Formula; Space group; System; experimental value; Method; Remark; Volume [Å³ per atom]
ordered Sc0.4In0.2Ga0.4N; R3m; -; -; MACE-MPA-0 (machine-learned potential); -; 11.1
β-PbO; Pbcm; -1% uniaxial strain along [010]; unstrained PbO (Pbcm): volume = 19.08 Å³/atom (diffraction); optB88-vdW; -; 19.8
ordered Ba0.5Sr0.5HgSb; P-3m1; -; -; SOGGA; -; 29.9
RuIn2; P4/mmm; -; -; DFT (r2SCAN); -; 21.1
CH8N4O4Te; P-1; -; -; SevenNet-0+D3(BJ) (machine-learned potential); -; 9.5
SrLa4Mg; P4/mmm; -; -; DFT (r2SCAN); -; 38.0
P4SeO7; P-1; -; -; rev-vdW-DF2; -; 15.7
Cr3PtN; P-4m2; -; -; SevenNet-l3i5 (machine-learned potential); doubtful; 11.3
ordered Hf0.5Zr0.5C; P-3m1; -; -; DFT (r2SCAN); -; 12.8
BNH5Br; Cmc21; -; -; r2SCAN+D3(BJ); -; 10.6
SrFe2Se4; I4/m; biaxially strained by +2.4% in the (001) plane; -; SevenNet-0 (machine-learned potential); -; 24.9
FrAg2CuTe2; C2/m; -; -; DFT (r2SCAN); doubtful: it relaxed to a cell whose proportions differ from the given one's by over 8%; 38.9
ScNi2InN; P4/mmm; -; -; DFT (PBEsol); -; 13.3
BeHg3S4; P-43m; at 2 gigapascals; -; PET-OMat-S (machine-learned potential); -; 22.4
SnS2; Fd-3m; -; -; DFT (r2SCAN); -; 23.7
YInCl6; C2/c; -; -; vdW-DF-cx; -; 28.2
W5Te8; C2/m; under uniaxial strain of -1.5% in the [001] direction; -; PET-OMat-S (machine-learned potential); -; 24.1
WO2; I41/amd; -; WO2 (P21/c): volume = 11.09 Å³/atom (diffraction); DFT (PBEsol); -; 10.7
C6H12; P21/c; at 2 GPa; C6H12 (P21/c) at ambient pressure: volume = 8.02 Å³/atom (110 K, diffraction); rVV10; -; 6.6
Sc3Ti3FeBiSb; P-62m; -; -; DFT (PBEsol); -; 19.7
MnS; P63/mmc; -; MnS (F-43m): volume = 21.95 Å³/atom (diffraction); CHGNet 0.3.0 (machine-learned potential); "not the ground state; doubtful: it relaxed to a cell whose proportions differ from the given one's by over 8%"; 13.0
In4Al2P3Sb2As; R3; biaxially strained by -2.25% in the (10-10) plane; -; DFT (r2SCAN); -; 26.3
Ti3Mo4; I4/mmm; -; -; optPBE-vdW; -; 16.2
MnPdS2; R-3m; -; -; DFT (r2SCAN); doubtful: it relaxed to a cell whose proportions differ from the given one's by over 8%; 17.7